Simulation summary

Formula & Space group & Case & measured & Method & Remark & Result \\
\hline
Mn3CuZn4 & Im-3m, #229 & (111) in-plane biaxial strain of -2% & - & SevenNet-0 (machine-learned potential) & - & energy difference ΔE with respect to the unstrained lattice 5.151 meV atom⁻¹; avg. in-plane stress (+ = tension) -2.909 GPa \\
LaScO3 & P3m1, #156 & using the LaYO3 cell parameters & unstrained LaScO3 (Pnma): band gap 6.0 eV (onset of optical conductivity) & WC & - & calculated direct band gap 3.547 eV \\
ordered Sn0.25Ge0.75Se & Pm, #6 & uniaxially strained by +2% along [100], zero transverse strain & - & GW (G₀W₀@PBEsol) & - & calculated direct band gap 1.198 eV \\
SrZnO2 & Pnma, #62 & - & - & r2SCAN+D4 & - & hole effective mass (harmonic mean over directions) 1.663 m0 \\
Ag2PbO2 & C2/c, #15 & -2% uniaxial deformation along [100] & - & WC & - & calculated direct band gap 1.298 eV \\
Sn2Mo2S3Te5 & Pm, #6 & - & - & PET-OMat-S (machine-learned potential) & doubtful: it includes the strain energy of another functional's geometry & formation energy -0.3 eV/atom \\
ordered Sc0.5Al0.5N & P3m1, #156 & (0001) in-plane biaxial strain of -3% & - & hybrid DFT (HSE06) & - & calculated direct band gap 4.224 eV \\
CsH2SbO4 & P21, #4 & -2.25% (001) biaxial strain, out-of-plane dimension fixed & - & mBJ & - & CBM effective mass 0.98 m0 \\
breathing pyrochlore CuGaCr4S8 & - & - & - & DFT-PBE & - & mean atomic volume 18 Å³/atom \\
Mn2Cd2N & Cmmm, #65 & - & - & DFT-PBE & - & formation energy 0.1 eV/atom \\
Ba2TiOF6 & Cc, #9 & -3% uniaxial deformation along [010] & - & PET-OMat-S (machine-learned potential) & - & energy difference ΔE with respect to the unstrained lattice 2.496 meV atom⁻¹; σ (uniaxial, tension positive) -1.641 GPa \\
CaMgHf2P4 & P4/mmm & - & - & DFT (r2SCAN) & - & frequency of the lowest Γ-point optical mode (negative values denote imaginary frequencies) 46.71 cm⁻¹ \\
ordered NiGe0.5Si0.5 & Pmn21, #31 & (010) in-plane biaxial strain of +2% & - & DFT-PBEsol & - & electronic DOS in a window of about ±0.2 eV centered on the Fermi energy 0.294 states/eV per atom; energy difference ΔE with respect to the unstrained lattice 7.654 meV atom⁻¹; avg. in-plane stress (+ = tension) 4.592 GPa \\
Si4GeC3 & Cm, #8 & -0.75% uniaxial deformation along [010] & - & DFT-PBE & doubtful & energy difference ΔE with respect to the unstrained lattice 0.629 meV atom⁻¹ \\
Sn2SbNbO6 & Pmm2 & - & - & DFT-PBE & doubtful: it includes the strain energy of another functional's geometry & formation energy -1.4 eV/atom \\
LaGa2BO6 & R32, #155 & - & - & MACE-MPA-0 (machine-learned potential) & without LO-TO splitting & maximum zone-center phonon frequency (no LO-TO splitting) 917 cm⁻¹ \\
Fe2CoPt2Ir3 & Pmm2, #25 & -3% (010) biaxial strain, out-of-plane dimension fixed & - & DFT-PBEsol & - & electronic DOS in a window of about ±0.2 eV centered on the Fermi energy 1.133 states/eV per atom; spin polarization near E_F -5.56 %; highest spin moment of any atom 2.576 Bohr magnetons; energy difference ΔE with respect to the unstrained lattice 50.59 meV atom⁻¹; avg. in-plane stress (+ = tension) -21.53 GPa \\
NiSi & Pnma & on the lattice of TiSi & - & DFT-PBEsol & - & electronic DOS in a window of about ±0.4 eV centered on the Fermi energy 0.577 states/eV per atom \\
TaMo3CN & Cm & +2.25% biaxial strain in the (001) plane & - & SCAN & - & electronic DOS in a window of about ±0.2 eV centered on the Fermi energy 0.591 states/eV per atom \\
LaGaGe & P-6m2, #187 & - & - & MACE-MPA-0 (machine-learned potential) & - & frequency of the lowest Γ-point optical mode (negative values denote imaginary frequencies) -76.91 cm⁻¹ \\
ordered Si0.5Ge0.5 & P3m1, #156 & pressure: 4 GPa & - & DFT-PBE & - & volumetric change -4.681 % \\
MnO2 & P42nm, #102 & (001) in-plane biaxial strain of -1% & - & DFT-PBE & - & total magnetic moment per atom 0.0 μB/atom \\
SnZrO3 & R3m, #160 & (0001) in-plane biaxial strain of +0.5% & - & hybrid DFT (HSE06) & - & calculated direct band gap 3.676 eV \\
GeSi5 & Imm2, #44 & +1% uniaxial deformation along [001] & - & DFT-PBEsol & - & calculated direct band gap 0.951 eV \\
In3NO3 & R-3m, #166 & - & - & DFT-PBE & - & mean atomic volume 14 Å³/atom \\
NaLuS2 & R-3m, #166 & - & - & DFT (r2SCAN) & - & calculated energy band gap 2.6 eV \\
SnGeSb4Se8 & - & freestanding sheet & - & PBE+D3(BJ) & doubtful & ionisation energy 5.5 eV \\
MgScYO4 & Aem2, #39 & pressure: 6 GPa & - & DFT (r2SCAN) & - & CBM effective mass 1.16 m0 \\
SnGe5Se2Te4 & Cm, #8 & - & - & DFT (LDA) & - & formation energy -0.1 eV/atom \\
RuCo3Ge2Si2 & Cm, #8 & - & - & DFT-PBE & - & mean atomic volume 13 Å³/atom \\
Na3ClI2 & P-3m1, #164 & - & - & SevenNet-0 (machine-learned potential) & - & mean atomic volume 31 Å³/atom \\
MoSi3O8 & P-4m2, #115 & pressure: 12 GPa & - & RPBE & - & electronic DOS in a window of about ±0.4 eV centered on the Fermi energy 0.196 states/eV per atom; spin polarization near E_F -12.77 %; highest spin moment of any atom 0.336 Bohr magnetons \\